Simulation summary

compound, symmetry, system, measured, functional, remark, result
tetragonal La₂Pd₂Sn intermetallic, P4/mbm, -, -, r2SCAN+SOC, -, DOS within ~0.2 eV of E_F 0.599 states/eV per atom
cubic LaCu₇O₁₂ (lanthanum copper oxide), Im-3, "neutral antisite La on the Cu sublattice (4-fold site), calculated in a cell of 40 atoms", -, BEEF-vdW, -, DOS within ~0.4 eV of E_F 0.436 states/eV per atom
tetragonal Zr₂Pt₂AlBi intermetallic, I-42d, -, -, PET-OMat-S+D3(BJ) (machine-learned potential), -, formation enthalpy -0.87 eV atom⁻¹
LaCoAs2, P4/nmm, -, -, PBEsol, -, theoretical energy band gap 0.00 eV
NaCl-type cerium monoxide, -, "(110)-oriented surface, film 12.2 angstroms in thickness", -, HSE06, -, work function Φ 2.28 eV
orthorhombic Ag₂GeS₃, Imm2, -, Ag2GeS3 (Cmc21): volume = 22.06 Å³/atom (diffraction), PET-OMat-S (machine-learned potential), -, cell volume per atom 22.9 A^3/atom
tetragonal AgCu₉ intermetallic, P4/m, -, -, PBEsol, -, frequency of the lowest Γ-point optical mode (negative values denote imaginary frequencies) 113.3 cm-1
cubic Hf₃Zn₃N (hafnium zinc nitride), Fd-3m, "Hf-site Y, 1 out of 12", -, HISS, "doubtful: the average over energy may be far from the value at the Fermi level itself, and can even change the other way", DOS within ~0.4 eV of E_F 0.455 states/eV per atom
Ag6GeSO8, I41/amd, -, -, r2SCAN, -, formation enthalpy -0.86 eV atom⁻¹
monoclinic Pb₂Sn₄ZnHgSe₈, C2/m, -, -, HSE06, -, theoretical energy band gap 0.00 eV
Mn2ZnC, P63/mmc, "(10-10) surface, 9.7 Å film", -, HSE06, -, theoretical energy band gap 0.00 eV
BaIn3Bi, I4mm, -, -, LDA, -, DOS within ~0.2 eV of E_F 0.458 states/eV per atom
Ti3MoCu2, P4/mmm, -, -, r2SCAN+SOC, -, cell volume per atom 14.8 A^3/atom
rhombohedral Rh₃Sn₄ intermetallic, R-3m, "(11-20)-oriented surface, film 10.2 angstroms in thickness", -, r2SCAN, -, DOS within ~0.2 eV of E_F 0.538 states/eV per atom
tetragonal Ta₈Sn intermetallic, I4/mmm, "(110)-oriented surface, film 20.8 angstroms in thickness", -, HSE06, -, DOS within ~0.2 eV of E_F 0.764 states/eV per atom
tetragonal Fe₇Si (iron silicide), I4/mmm, "(100)-oriented surface, film 7.9 angstroms in thickness", -, HISS, -, net spin moment 2.44 μB per atom
tetragonal Ir₂RhAl₃ intermetallic, P4/mmm, "neutral Ir monovacancy, 24-atom supercell, referenced to the pure elements", -, vdW-DF, doubtful: it includes the strain energy of another functional's geometry, E_form 1.29 eV
monoclinic Na₂Li₂NpO₅ (sodium lithium neptunium oxide), Cm, "(010)-oriented surface, film 4.5 angstroms in thickness", -, HSE06, -, largest local magnetic moment (spin contribution) 0.973 μ_B
Al2B5N7, Cm, "neutral B vacancy (site 2 of 3), 42-atom cell, from the pure elements", -, HSE06, doubtful: it includes the strain energy of another functional's geometry, E_form 8.58 eV
tetragonal Pd₄AuIn₃ intermetallic, P4/mmm, "neutral antisite Au on the Pd sublattice, calculated in a cell of 32 atoms", -, r2SCAN, doubtful: the result may have an error that comes from the set-up or the analysis, mean radial displacement of the defect's first coordination shell (positive outward) 0.028 Å
InGa3N2As2, Cmm2, "O substituting for N, 1 in 8", -, MS1, -, DOS within ~0.4 eV of E_F 0.090 states/eV per atom
monoclinic HgGa₄Sb₄Se, Cm, "Sb-site Sn (site 4 of 4), 1 out of 12", -, SCAN+rVV10, doubtful: it includes the strain energy of another functional's geometry, substitution energy E_sub 0.57 eV
CoAl3, P42/mnm, "neutral Co vacancy, 32-atom cell, Al-rich", -, PBEsol, -, E_form 0.52 eV
Mg2NiAg, P4/mmm, "(110) surface, 15.2 Å film", -, PBEsol, -, surface energy γ 1.18 J/m2
HfAu5, C2/m, "(110) surface, 14.4 Å film", -, r2SCAN, -, nearest-neighbor distance averaged over all atoms 2.772 Å; z_max − z_min of the slab's atomic positions 13.11 Å; shortest interatomic distance d_min 2.671 Å
monoclinic Ga₆As₅Sb, Pm, "neutral As monovacancy (site 2 of 5), calculated in a cell of 48 atoms", -, r2SCAN, -, mean radial displacement of the defect's first coordination shell (positive outward) -0.191 Å; maximum atomic displacement in the host lattice 0.739 Å
Ta4Rh5In, P4/mmm, "(110) surface, 4.1 Å film", -, HSE06, doubtful: it includes the strain energy of another functional's geometry, surface energy γ 2.29 J/m2
TaW2Mo, Fm-3m, -, -, PET-OMAD-S (machine-learned potential), -, cell volume per atom 16.0 A^3/atom
trigonal InAuCuBi intermetallic, P3m1, "(11-20)-oriented surface, film 4.3 angstroms in thickness", -, rev-vdW-DF2, doubtful, DOS within ~0.2 eV of E_F 0.570 states/eV per atom
tetragonal Tm₂Au₂In intermetallic, P4/mbm, "(100)-oriented surface, film 3.9 angstroms in thickness", -, PET-OMat-S (machine-learned potential), -, surface energy γ 1.12 J/m2
monoclinic Ni₂Co₈Pt intermetallic, C2/m, -, -, MACE-MPA-0 (machine-learned potential), -, formation enthalpy -0.01 eV atom⁻¹
orthorhombic CsPdCl₃ (cesium palladium chloride), Ibam, "(010)-oriented surface, film 13.6 angstroms in thickness", -, r2SCAN, -, ionization potential (IP) 5.74 eV